First-principles data

[DFT-r2SCAN] Si₇C (#121): calculated band gap = 0.6 eV
[DFT-PBEsol] Na2PdH4 (I4/mmm), neutral Na vacancy, 28-atom cell: net spin moment of the cell = 1 μB, largest spin moment on one atom = 0.089 μB
[DFT-r2SCAN] CaLa₃Ti₄O₁₂ (#6), sulfur replacing oxygen (SO) (site 7 of 8), 1 in 24: density of states within about 0.4 eV of the Fermi level = 0.394 states/eV per atom
[DFT-PBEsol] zinc metasilicate (ZnSiO₃) (#161): volume = 8 Å³/atom [measured: ZnSiO3 (C2/c): volume 11.05 Å³/atom (diffraction)]
[MS2] Mg₃Zn₃S₅Se (#8), (010) surface, 17.7 Å film (remark: doubtful: it includes the strain energy of another functional's geometry): surface energy = 0.6 J/m2
[DFT-HSE06] InAl₅ (#123), (110) surface, 10.4 Å film (remark: doubtful: it includes the strain energy of another functional's geometry): surface energy = 0.7 J/m2
[HISS] Cs₃K₂AuAs₂ (#166), (112̄0) surface, 14.9 Å film: calculated band gap = 0.8 eV
[DFT-PBEsol] Ta2Fe3Co (P63/mmc), (10-10) surface, 4.1 Å film: work function = 4.4 eV
[DFT-HSE06] SnGe₄Si (#119), (100) surface, 6.1 Å film, hydrogen-capped: distance between the film's outermost nuclei other than H = 4.161 Å, shortest distance between two atoms other than H = 2.393 Å
[DFT-HSE06] PdAu₃Cu₂In₃ (#189), neutral copper interstitial (Cuᵢ), 27-atom cell: density of states within about 0.4 eV of the Fermi level = 0.267 states/eV per atom
[PET-OMat-S (machine-learned potential)] V5Co8 (R-3m), (10-11) surface, 11.8 Å film: surface energy = 2.6 J/m2
[MACE-MPA-0 (machine-learned potential)] PdCuSn₂ (#164), neutral tin antisite on the palladium site (SnPd), 36-atom cell, from the pure elements: formation energy = 1.6 eV
[DFT-HSE06] FeBi2HfO6 (P21/c): formation energy = -1.9 eV/atom
[DFT-r2SCAN] Cd₄SnGeO₈ (#216), neutral vacant tin site (VSn), 56-atom cell (remark: doubtful: the run may have ended in a false, metastable or unconverged electronic or spin state): mean outward shift of the defect site's first shell of neighbours = 0.187 Å, largest shift of a host atom = 0.187 Å
[DFT-HSE06] Sn₂OFBr (#67), (110) surface, 10.3 Å film: surface energy = 0.1 J/m2
[r2SCAN+rVV10] copper iron tin sulphide (Cu₂FeSnS₄) (#121), manganese replacing copper (MnCu), 1 in 8 (remark: not the ground state): net spin moment of the cell = 20.03 μB, largest spin moment on one atom = 4.312 μB